First-principles data

## ordered Ta0.75Nb0.25C (space group Pm-3m)
PET-OMat-S (machine-learned potential) results
bulk modulus: 311 GPa

## alpha-calcium metal
SevenNet-l3i5 (machine-learned potential) results
shear modulus (Hill average): 7.19 GPa
Young's modulus (Hill average): 18.64 GPa
elastic constant C11: 20.44 GPa
elastic constant C12: 12.68 GPa
elastic constant C44: 10.85 GPa
Poisson's ratio (Hill average): 0.296
experimental value: shear modulus = 7.35 GPa, Young's modulus = 20 GPa (fcc), C11 = 28 GPa, C12 = 18.22 GPa (inelastic neutron scattering), C44 = 16.3 GPa (fcc, single crystal, 295 K), Poisson's ratio = 0.31 (fcc, polycrystal)

## AuCu3Sn4 (space group C2/m), (0 1 0)-oriented surface, 8.5 Å film
PET-OMat-S (machine-learned potential) results
surface energy: 0.74 J/m2

## zinc-blende GaN (space group F-43m), (110) surface, 8.0 Å film
PBE results
ionization energy: 5.72 eV
experimental value: GaN (P63mc): ionisation energy = 7.5 eV (p-type; sum of electron affinity and band gap)

## GeO6Si2 (space group C2), Al_Ge defect, 1 in 4
HSE06+D3(BJ) results
calculated widest gap near the Fermi level: 5.850 eV
calculated gap between filled and empty levels: 0.623 eV
net spin moment of the cell: 1 μB
largest spin moment on one atom: 0.255 μB

## Ni3Zn2Ga (space group P4/mmm)
PBE results
volume: 12.2 Å³/atom

## B27 titanium monosilicide, Hf_Ti defect, 25% Hf
PBEsol results
lattice constant a: 6.566 Å
lattice constant b: 3.654 Å
lattice constant c: 5.035 Å
mean distance from the doped site to its 7 nearest neighbours: 2.681 Å
change in volume per atom: 4.086 %

## PtRu2 (space group C2/m), (1 1 0)-oriented surface, 10.4 Å film
PBEsol results
work function: 4.72 eV

## ordered SnSi1.5Ge1.5C (space group R3m), (11-20)-oriented surface, 3.7 Å film
PBEsol results
calculated band gap: 0.00 eV

## NbSi4Ti (space group F222)
PET-OMat-S (machine-learned potential) results
bulk modulus: 157 GPa

## Mg4O7Zn3 (space group C2/m), (1 0 0)-oriented surface, 9.5 Å film
HSE06@PBE results
ionization energy: 5.72 eV

## La3Pb7 (space group Cmmm), (100) surface, 9.5 Å film
PBEsol results
work function: 3.55 eV